DFT results

## W<sub>2</sub>TiMoSe<sub>8</sub> [Pmm2], P<sub>Se</sub> (next to 1 Ti and 2 W), sublattice concentration 1/16
HSEsol+SOC results
remark: doubtful: the average over energy may be far from the value at the Fermi level itself, and can even change the other way
density of states within about 0.4 eV of the Fermi energy: 0.208 states/eV per atom

## PbCd<sub>3</sub>S<sub>4</sub> [Pm], O<sub>i</sub><sup>×</sup>, vs. pure elements, 32 atoms/cell
r²SCAN results
defect formation energy: 0.30 eV

## La6In2C [Fm-3m], neutral In interstitial, 36-atom cell
LDA results
density of states within about 0.4 eV of the Fermi energy: 0.947 states/eV per atom

## Ba8Te4PS15 [Cm]
r²SCAN results
calculated ε(lowest unoccupied) − ε(highest occupied): 0.440 eV

## Zn<sub>5</sub>S<sub>3</sub>Se<sub>2</sub> [Imm2], (010) slab, slab thickness = 9.7 Å
HSE06 results
conduction band minimum below the vacuum level: 3.25 eV

## CrRu<sub>3</sub> [P-6m2], W<sub>Cr</sub>, sublattice concentration 1/9
MS-PBEl results
density of states within about 0.4 eV of the Fermi energy: 0.997 states/eV per atom

## TaMoS3Se [R3m], As substituting for Se, 1 in 4
OFR2 results
remark: doubtful: it includes the strain energy of another functional's geometry
substitutional energy: 1.54 eV

## Pb<sub>2</sub>O<sub>3</sub> [Pnma], (001) slab, slab thickness = 8.8 Å
PBEsol results
calculated minimum direct energy gap: 0.771 eV

## CrTiHfN<sub>3</sub> [P3m1], (11-20) slab, slab thickness = 4.6 Å
PBEsol results
remark: not the ground state; doubtful
net magnetization: 0.49 Bohr magnetons per atom

## CsEuF<sub>3</sub> [Pm-3m]
PBEsol results
unit cell dimension a: 4.743 Å
measured: a = 4.777 Å (powder)

## NiAs-type BaO [P63/mmc], (11-20) surface, 15.0 Å film
r2SCAN+rVV10 results
conduction band minimum below the vacuum level: 0.73 eV
measured: BaO (Fm-3m): electron affinity 1 eV

## Tl<sub>2</sub>HgBr<sub>4</sub> [C2/m], (110) slab, slab thickness = 8.4 Å
AM05 results
E<sub>vac</sub> − E<sub>VBM</sub>: 6.14 eV

## CaV<sub>2</sub>Ga<sub>4</sub> [I4/mmm], (101) slab, slab thickness = 4.0 Å
r2SCAN+SOC results
remark: doubtful: it includes the strain energy of another functional's geometry
specific surface energy: 1.47 J/m^2

## AuSn [Pnma], (100) slab, slab thickness = 4.3 Å
r²SCAN results
density of states within about 0.2 eV of the Fermi energy: 0.483 states/eV per atom

## La<sub>2</sub>NiAl<sub>4</sub>Ge<sub>2</sub> [I4/mmm], Ca<sub>La</sub>, sublattice concentration 1/8
r²SCAN results
unit cell dimension a: 4.248 Å
unit cell dimension c: 19.98 Å
doped-site bond distance d<sub>avg</sub>, averaged over the 9 nearest neighbours: 3.132 Å
atomic volume change ΔΩ/Ω<sub>0</sub>: -0.680 %

## Li<sub>2</sub>In<sub>2</sub>STe<sub>3</sub> [C2], V<sub>In</sub><sup>×</sup>, 32-atom host supercell
RS-DDH results
calculated max. energy gap near E<sub>F</sub>: 1.263 eV
calculated ε(lowest unoccupied) − ε(highest occupied): 1.263 eV
total magnetic moment per cell: 1 μB
maximum local spin moment: 0.288 μB